Formula; Space group; System; Functional; Result; experiment
Co2Y4Mg3; P2/m; +1.5% [100] uniaxial strain, lateral dimensions fixed; r²SCAN; "density of states within about 0.2 eV of the Fermi level 0.779 states/eV per atom; energy relative to the unstrained cell 0.956 meV/atom; uniaxial stress, positive in tension 0.918 GPa"; -
coesite (SiO2); C2/c; under biaxial strain of -2% in the (100) plane; r²SCAN; "onset of strong absorption (10 per μm) 8.488 eV; reflectance at 589 nm 5.246 %; refractive index at 589 nm 1.594; extinction coefficient at 589 nm 0.000; refractive index at 193 nm 1.731; extinction coefficient at 193 nm 0.000"; unstrained SiO2 (coesite, monoclinic, C2/c): refractive index 1.599 (at 589 nm)
SiGe; P-6m2; under biaxial strain of -0.75% in the (10-10) plane; evGW0@r2SCAN; computed smallest direct gap 1.396 eV; -
rock-salt CdS; Fm-3m; under biaxial strain of -4.5% in the (110) plane; HSE; "computed smallest direct gap 2.586 eV; energy relative to the unstrained cell 39.35 meV/atom; mean in-plane stress, positive in tension -6.958 GPa"; unstrained CdS (P63mc): band gap 2.58 eV (at 1.3 K)
TiZrHf2O8; Pm; +3% [001] uniaxial strain, lateral dimensions fixed; r²SCAN; hole mass (harmonic mean over directions) 3.046 m_e; -
CsCrO2; Fd-3m; -; GGA-PBEsol; computed band gap 0.00 eV; -
PbO; Pm-3m; -; r²SCAN; "density 11.51 g/cm³; mean distance to the nearest neighbour 2.755 Å; lattice constant a 3.182 Å; mean distance from the Pb site to its 8 nearest neighbours 2.755 Å"; PbO (phase not stated): density 9.5 g/cm³ (293 K)
YGe3; Cmcm; under biaxial strain of -1% in the (100) plane; r²SCAN; "longest distance from Y to its first shell of neighbours 3.244 Å; strain normal to the (100) plane 0.730 %"; -
Cu2MgCl4; Aem2; at 2 GPa; PET-MAD-S 1.6 (machine-learned potential); volume 20.7 Å³ per atom; -
rhombohedral SnCdO3; -; uniaxial strain ∥ [1-100]: +1.2%; r²SCAN; volume 13.0 Å³ per atom; -
RhFeTiGe; F-43m; -; r²SCAN; formation energy -0.53 eV per atom; -
NiIr4Ru; Amm2; -; SevenNet-l3i5 (machine-learned potential); "shear modulus (Hill average) 87.05 GPa; Young's modulus (Hill average) 238.2 GPa; Poisson's ratio (Hill average) 0.368; longitudinal speed of sound in a polycrystal 4.779 km/s; transverse speed of sound in a polycrystal 2.184 km/s; elastic Debye temperature 303.5 K"; -
Sn3AlY12; P4/mmm; -; TM; density of states within about 0.4 eV of the Fermi level 1.318 states/eV per atom; -
2H-ZnSe; -; -; HSE; volume 23.2 Å³ per atom; volume 22.39 Å³/atom (diffraction)
Cd6PbZn3S2Te8; P1; -; MACE-MPA-0 (machine-learned potential); volume 33.1 Å³ per atom; -
Cu3Li3P2S8; P1; -; PET-OMat-S (machine-learned potential); bulk modulus 51 GPa; -